First-principles data

According to DFT-PBE, GaAlNAs (Pmc21) has a lattice constant a of 3.567 Å, a length of lattice vector b of 6.263 Å, a c of 5.878 Å, a D_calc of 4.695 g/cm³ and an average nearest-neighbor distance of 2.099 Å.
According to DFT-r2SCAN, orthorhombic Ge₆HfTa₂ (No. 21) (-1% isotropic strain within the (100) plane) has a lattice constant a of 5.034 Å, a length of lattice vector b of 8.554 Å, a c of 6.764 Å, a D_calc of 11.13 g/cm³, an average nearest-neighbor distance of 2.655 Å and a minimum first-shell distance around Hf of 2.707 Å.
According to DFT-PBEsol, orthorhombic Al₂BaIn₂ (No. 44) has a lattice constant a of 4.735 Å, a length of lattice vector b of 4.745 Å, a c of 11.57 Å, a D_calc of 5.378 g/cm³ and an average nearest-neighbor distance of 2.912 Å.
According to DFT-PBE, E-phase NiSiTi (+1.5% isotropic strain within the (100) plane) has a lattice constant a of 6.090 Å, a length of lattice vector b of 3.719 Å, a c of 7.135 Å, a D_calc of 5.534 g/cm³, an average nearest-neighbor distance of 2.423 Å and a minimum first-shell distance around Ni of 2.335 Å. When NiSiTi (Pnma) is measured, a = 6.139 Å (powder, Guinier X-ray diffraction, on the paper's own axes).
According to PBE+U, Cr4Cu3O8 (P-1) has a lattice constant a of 6.360 Å, a length of lattice vector b of 6.375 Å and a c of 6.750 Å.
According to DFT-PBEsol, 8H-ZnS (P63mc) has a lattice constant a of 3.788 Å, a c of 24.77 Å, a D_calc of 4.206 g/cm³, an average nearest-neighbor distance of 2.320 Å, a minimum first-shell distance around S of 2.319 Å and a longest S bond length in the first coordination shell of 2.325 Å. In experiments on it, a = 3.82, c = 24.96 Å (8H). In experiments on ZnS (wurtzite, P63mc), the density is 4 g/cm³ (293 to 298 K).
According to DFT-PBEsol, PbF2 (Fm-3m) (-3% biaxial strain in the (111) plane) has a lattice constant a of 5.846 Å, a D_calc of 8.175 g/cm³, an average nearest-neighbor distance of 2.511 Å, a minimum first-shell distance around F of 2.511 Å, a longest F bond length in the first coordination shell of 2.593 Å and a strain component in the direction normal to (111) of 3.551 %. In experiments on unstrained PbF2 (Fm-3m), a = 5.94 Å. In experiments on unstrained PbF2 (fluorite, Fm-3m), the density is 7.79 g/cm³ (300 K, X-ray density).
According to DFT-PBEsol, monoclinic As₄Li₄NiPd (No. 12) has a lattice constant a of 12.58 Å, a length of lattice vector b of 5.364 Å, a c of 5.051 Å, a D_calc of 4.799 g/cm³, an average nearest-neighbor distance of 2.516 Å and a lattice parameter β (conventional cell) of 91.02 deg.
According to PBE+U, rhombohedral BiCr₂FeO₆ (No. 146) has a lattice constant a of 5.340 Å and a c of 14.15 Å.
At the DFT-PBE level, orthorhombic CHfN₂Ti₂ (No. 71) (under an applied pressure of 4 GPa) shows a lattice constant a of 3.081 Å, a length of lattice vector b of 4.410 Å, a c of 9.218 Å, a D_calc of 8.333 g/cm³, an average nearest-neighbor distance of 2.168 Å and a minimum first-shell distance around Ti of 2.154 Å.
According to DFT-PBEsol, rhombohedral AlIn₂O₆Sc (No. 146) (uniaxially strained by -1.5% along [0001]) has a lattice constant a of 5.294 Å, a c of 13.78 Å, a D_calc of 5.924 g/cm³, an average nearest-neighbor distance of 1.981 Å, a minimum first-shell distance around Sc of 2.042 Å and a longest Sc bond length in the first coordination shell of 2.185 Å.
At the DFT-r2SCAN level, rhombohedral CGe₃Si₂Sn₂ (No. 160) (under an applied pressure of 2 GPa) shows a lattice constant a of 3.908 Å, a c of 38.97 Å, a D_calc of 5.060 g/cm³, an average nearest-neighbor distance of 2.353 Å, a minimum first-shell distance around Sn of 2.190 Å and a longest Sn bond length in the first coordination shell of 2.569 Å.
According to DFT-PBEsol, tetragonal NbRu₃Ti₂ (No. 123) has a lattice constant a of 3.063 Å, a c of 9.293 Å, a D_calc of 9.367 g/cm³ and an average nearest-neighbor distance of 2.647 Å.
At the DFT-PBEsol level, monoclinic AsGa₂In₂Sb₃ (No. 8) (+0.5% isotropic strain within the (001) plane) shows a lattice constant a of 14.63 Å, a length of lattice vector b of 4.407 Å, a c of 7.579 Å, a D_calc of 5.589 g/cm³, an average nearest-neighbor distance of 2.603 Å and a minimum first-shell distance around Ga of 2.476 Å.
At the DFT-PBEsol level, galena (lead sulfide) (No. 225) shows a lattice constant a of 5.902 Å, a D_calc of 7.731 g/cm³, an average nearest-neighbor distance of 2.951 Å, a minimum first-shell distance around Pb of 2.951 Å and a longest Pb bond length in the first coordination shell of 2.951 Å. Experiment gives it a = 5.94 Å (cubic) and a density of 7.6 g/cm³ (galena).
At the DFT-PBE level, tetragonal BInSb₂ (No. 115) (-2% isotropic strain within the (001) plane) shows a lattice constant a of 4.028 Å, a c of 6.369 Å, a D_calc of 5.933 g/cm³, an average nearest-neighbor distance of 2.476 Å, a minimum first-shell distance around Sb of 2.371 Å and a longest Sb bond length in the first coordination shell of 2.371 Å.
At the DFT-PBE level, orthorhombic MoO₉W₂ (No. 65) (uniaxially strained by -1.6% along [001]) shows a lattice constant a of 7.468 Å, a length of lattice vector b of 12.91 Å, a c of 3.768 Å, a D_calc of 5.556 g/cm³, an average nearest-neighbor distance of 1.901 Å and a minimum first-shell distance around Mo of 1.884 Å.
According to DFT-PBE, hexagonal La₄MgOS₆ (No. 186) (uniaxially strained by +1% along [0001]) has a lattice constant a of 9.528 Å, a c of 6.910 Å, a D_calc of 4.819 g/cm³, an average nearest-neighbor distance of 2.563 Å, a minimum first-shell distance around S of 2.573 Å and a longest S bond length in the first coordination shell of 3.013 Å.
According to DFT-PBEsol, trigonal Al₂CNZr₄ (No. 164) has a lattice constant a of 3.263 Å, a c of 14.35 Å, a D_calc of 5.581 g/cm³ and an average nearest-neighbor distance of 2.444 Å.
According to DFT-PBEsol, chalcopyrite copper aluminum diselenide (No. 122) has a lattice constant a of 5.562 Å, a c of 11.04 Å, a D_calc of 4.835 g/cm³, an average nearest-neighbor distance of 2.398 Å, a minimum first-shell distance around Cu of 2.394 Å and a longest Cu bond length in the first coordination shell of 2.394 Å. In the lab, CuAlSe2 (I-42d) shows a = 5.6, c = 10.9 Å (experimental value quoted from Hahn et al.) and a density of 4.7 g/cm³ (chalcopyrite).
According to DFT-r2SCAN, orthorhombic lead tin fluoride (No. 20) (+1% isotropic strain within the (010) plane) has a lattice constant a of 7.181 Å, a length of lattice vector b of 7.219 Å, a c of 8.266 Å, a D_calc of 6.230 g/cm³, an average nearest-neighbor distance of 2.201 Å and a minimum first-shell distance around Sn of 2.106 Å. Measurements on unstrained PbSnF4 (tetragonal, P4/nmm) find a density of 6.57 g/cm³ (X-ray density).
According to DFT-PBE, tetragonal CoFe₂Pd (No. 123) has a lattice constant a of 2.747 Å, a c of 6.744 Å, a D_calc of 9.038 g/cm³, an average nearest-neighbor distance of 2.518 Å, a minimum first-shell distance around Co of 2.460 Å and a longest Co bond length in the first coordination shell of 2.747 Å.
At the PBE+U level, orthorhombic Ag₂Eu₂Ge₃ (No. 63) shows a lattice constant a of 4.596 Å, a length of lattice vector b of 19.50 Å and a c of 7.251 Å.
According to DFT-PBE, CaMgTa2N4 (I-4m2) has a lattice constant a of 4.442 Å, a c of 9.073 Å, a D_calc of 8.947 g/cm³, an average nearest-neighbor distance of 2.205 Å, a minimum first-shell distance around Mg of 2.223 Å and a longest Mg bond length in the first coordination shell of 2.315 Å.